Simulation summary

According to r2SCAN meta-GGA, HfNbMn3Ge4 [Fmm2] has a calculated E_gap of 0.00 eV. According to sX-LDA, Bi1 Na2 Se6 Ta1 [No. 148] has a calculated E_gap of 0.00 eV. According to HSE06 hybrid DFT, Al4 In2 N5 Sb1 [No. 156] has a calculated E_gap of 0.00 eV. As measured, unstrained NbS2 (P63/mmc) has a band gap of 0 eV (a metal, no gap). At the MS1 level, 2H-NbS2 (+1.5% uniaxial strain parallel to [1-100]) shows a calculated E_gap of 0.00 eV. According to r²SCAN+SOC, Y4Ir7Ge6 [Im-3m] has a calculated E_gap of 0.00 eV. At the HISS level, In4 Nb1 Rh6 Ti1 [No. 47] shows a calculated E_gap of 0.00 eV. At the M06-2X level, Cs2SeS2 [Cmc21] (-3% uniaxial strain along [001], other dimensions held) shows a calculated E_gap of 4.45 eV. According to HSE06 hybrid DFT, Al3 Ti4 [No. 191] (+2% uniaxial strain parallel to [11-20]) has a calculated E_gap of 0.00 eV.